{"compound": "TaNiP2", "space_group": "Pnma", "method": "PBE", "magnetization M [μB/atom]": 0.00}
{"compound": "Tl2MgMnO6", "space_group": "R-3", "method": "r2SCAN", "magnetization M [μB/atom]": 0.00}
{"compound": "SrSn2As2", "space_group": "P-3m1", "method": "HSE06", "E_form [eV atom⁻¹]": -0.54}
{"compound": "KAgNiF₆", "space_group": "F4̄3m, #216", "method": "r2SCAN+U", "theoretical band-gap energy [eV]": 0.49}
{"compound": "BaPd₂P₂", "space_group": "P4/mmm, #123", "method": "r2SCAN+rVV10", "magnetization M [μB/atom]": 0.00}
{"compound": "AlB₄O₆N", "space_group": "F4̄3m, #216", "method": "HSE06", "theoretical band-gap energy [eV]": 8.90}
{"compound": "WSeBr₄", "space_group": "I4, #79", "method": "HSE06", "theoretical smallest direct band-gap energy Eg,dir [eV]": 2.18}
{"compound": "TlFe2Se2", "space_group": "C2/m", "method": "r2SCAN+rVV10", "average volume per atom [Å³/atom]": 21.0}
{"compound": "Ra2AcBiO6", "space_group": "C2/m", "method": "r2SCANh", "average volume per atom [Å³/atom]": 18.1}
{"compound": "chalcopyrite copper aluminum sulfide", "method": "DD-RSH-CAM with spin-orbit coupling", "theoretical DD-RSH-CAM minimum direct gap minus fundamental gap [eV]": 0.00}
{"compound": "LiCrTi2O6", "space_group": "R3", "method": "r2SCAN", "ρ [g cm⁻³]": 4.22, "ΔE vs. competing phases [meV/atom]": 13, "cohesive energy Ec [eV atom⁻¹]": 6.11}
{"compound": "1201-type TlSr₂CoO₅", "method": "r2SCAN", "ρ [g cm⁻³]": 7.09, "cohesive energy Ec [eV atom⁻¹]": 4.70, "density of states at the Fermi level [per eV per atom]": 0.22}
{"compound": "CsCuCdSe₂", "space_group": "I4̄m2, #119", "system": "element: Cu", "method": "PET-MAD, harmonic, on a structure that the potential relaxed and DFT didn't", "lowest Γ-point optical phonon frequency from a machine-learned potential (negative if imaginary) [cm-1]": 34, "ω_max(Γ) (MLIP, no LO-TO splitting) [cm-1]": 172, "lowest phonon frequency at cell-doubling wavevectors from a machine-learning potential (negative if imaginary) [cm-1]": 20, "imaginary soft-mode frequency from an ML potential (most negative value, 0 if none) [cm-1]": 0, "phonon ω_max (MLIP) [cm-1]": 188, "average phonon frequency from a machine-learning interatomic potential [cm-1]": 89}
{"compound": "tetragonal Ba₂YCu₃O₆", "method": "r2SCAN", "ρ [g cm⁻³]": 6.13, "ΔE vs. competing phases [meV/atom]": -14, "cohesive energy Ec [eV atom⁻¹]": 5.21, "experiment": "density = 6.19 g/cm³ (tetragonal oxygen-defect perovskite, single crystal, X-ray density from cell, single-crystal X-ray diffraction)"}
{"compound": "potassium iodide", "space_group": "Fd3̄m, #227", "method": "PBE", "magnetization M [μB/atom]": 0.00}
{"compound": "La₂Ir₂Zn", "space_group": "P4/mbm, #127", "method": "r2SCAN", "E_form [eV atom⁻¹]": -0.56}
{"compound": "lead nickelate", "space_group": "Pnma, #62", "method": "r2SCAN+U", "maximum altermagnetic spin splitting [eV]": 0.21, "mean altermagnetic spin-splitting energy ⟨ΔE⟩ [eV]": 0.021, "energy of the lowest non-altermagnetic order relative to the lowest altermagnetic order [meV per magnetic atom]": 13.2}
{"compound": "Li₃Mn₄Fe₂Al₃", "space_group": "P3̄m1, #164", "method": "r2SCAN", "E_form [eV atom⁻¹]": -0.03}
{"compound": "Li2FeO3", "space_group": "Fdd2", "system": "metal: Li, role: cathode", "method": "r2SCAN+U", "average discharge voltage to a 1.5 V cutoff vs. Li metal [V]": 2.27, "Li storage capacity down to 1.5 V [mAh/g]": 398, "volumetric change when discharged against lithium to a 1.5 V cut-off [%]": 45}
{"compound": "Chevrel MgMo₆S₈", "method": "PBE", "ρ [g cm⁻³]": 5.18, "ΔE vs. competing phases [meV/atom]": 45, "cohesive energy Ec [eV atom⁻¹]": 5.03, "density of states at the Fermi level [per eV per atom]": 0.59}
{"compound": "SrEu(CO₃)₂", "space_group": "P3m1, #156", "method": "r2SCAN", "theoretical smallest direct band-gap energy Eg,dir [eV]": 0.75}
{"compound": "lithium antimonate", "space_group": "C2/m, #12", "method": "r2SCAN", "magnetization M [μB/atom]": 0.00}
{"compound": "CoAsO₄", "space_group": "I4̄, #82", "system": "element: Li", "method": "r2SCAN+U", "average Li binding energy at interstitial sites [eV atom⁻¹]": 4.44, "average open-circuit voltage (OCV) for Li insertion [V]": 4.44, "volume increase of the Li-filled structure relative to the unfilled host [%]": -8.7, "lithium atoms accommodated per host formula unit": 1, "E_hull of the Li-filled phase (that phase excluded from the hull) [meV/atom]": 15}
{"compound": "magnesium nitride", "space_group": "P6₃/mmc, #194", "method": "r2SCAN", "theoretical smallest direct band-gap energy Eg,dir [eV]": 1.94, "experiment": "Mg3N2 (Ia-3): band gap = 2.8 eV"}
{"compound": "WOsB", "space_group": "Pnma, #62", "method": "PBE", "ΔE vs. competing phases [meV/atom]": 38}
{"compound": "Sc₅As₃P", "space_group": "P4/nmm, #129", "method": "r2SCAN", "E_form [eV atom⁻¹]": -1.45}
{"compound": "K₂Mg₃SiP₄", "space_group": "C222, #21", "method": "r2SCAN", "electronic dielectric permittivity εel (r2SCAN meta-GGA)": 5.61}
{"compound": "Ca₂AuAs", "space_group": "Fm3̄m, #225", "method": "HSE06", "theoretical band-gap energy [eV]": 0.38}
{"compound": "RbLi₃TiS₄", "space_group": "P4̄3m, #215", "method": "r2SCANh", "E_form [eV atom⁻¹]": -1.56}
{"compound": "CrHfTaO₆", "space_group": "Fdd2, #43", "method": "PBE", "ρ [g cm⁻³]": 7.23, "ΔE vs. competing phases [meV/atom]": 34, "cohesive energy Ec [eV atom⁻¹]": 6.93}
{"compound": "BaU₃Te₅", "space_group": "Cmcm, #63", "method": "PBE", "maximum atomic magnetic moment μ_max [μB]": 2.68, "magnetization [T]": 0.36, "absolute DOS spin polarization at EF [%]": 82, "lowest energy among non-FM spin configurations, referenced to FM [meV per magnetic atom]": 5}
{"compound": "alpha-Cs2MoO4", "space_group": "Pnma", "method": "the Bethe-Salpeter equation (on r2SCAN's bands)", "Bethe-Salpeter binding energy Eb of the first singlet exciton [eV]": 3.072, "E(first non-dark singlet) − E(S1) [meV]": 332, "exciton singlet–triplet splitting [meV]": 417.0}